Simulation summary

crystal; symmetry; system; theory; remark; result; measured
trigonal CaH12O6Br2; P321; -; GGA-PBEsol; -; "wavenumber of the lowest-lying optical phonon at the Brillouin zone centre (negative if imaginary) 63.16 cm-1; average electronic part of the relative permittivity 2.748; long-wavelength refractive index n∞ averaged over polarisation directions 1.657; Δn (ne − no) -0.052"; -
rhombohedral PbMgSSe; R3m; -; GGA-PBEsol; -; calculated Eg (direct) 1.663 eV; -
monoclinic WHf3O8; C2/m; -; r²SCAN; -; ⟨d⟩ from the Hf site to its 6 NNs 2.079 Å; -
YScInN3; P3m1; -; GGA-PBEsol; -; "length of lattice vector a 3.322 Å; lattice constant c 15.87 Å; crystallographic density Dx 6.364 g cm⁻³; average nearest-neighbor distance 2.314 Å"; -
Ge4N4OS; Cm; -1% biaxial strain in the (001) plane; LDA; -; effective mass of electrons 0.30 m₀; -
NbSn3S8; -; sheet; GGA-PBE; -; "length of lattice vector a 7.377 Å; average nearest-neighbor distance 2.540 Å; out-of-plane distance between the outermost atoms 2.973 Å"; -
cubic NbMg; Pm-3m; -; GGA-PBEsol; -; mean atomic volume 18.2 Å³/atom; -
Zn2SnO4; Pbam; on the lattice of Cd2SnO4; RPBE; -; calculated Eg 0.00 eV; -
rhombohedral lithium hexafluoroarsenate; R-3; -; r²SCAN; doubtful: two programs disagree under PBEsol; length of lattice vector a 4.888 Å; a = 5.016, c = 13.028 Å (powder XRD)
cubic Cs2CuBiF6; Fm-3m; -; WC; -; effective mass of electrons 0.81 m₀; -
orthorhombic ordered In0.4Ga0.4Al0.2N; Imm2; +2% (001) biaxial strain; GFN1-xTB (tight binding); -; "strain energy 4.168 meV atom⁻¹; mean biaxial stress (tension positive) 2.313 GPa"; -
rhombohedral iron(III) oxide; R-3c; uniaxial ε_[0001] = -3%, ε⊥ = 0; GGA-PBE; -; calculated Eg 0.00 eV; unstrained Fe2O3 (R-3c): band gap 2.1 eV (300 K)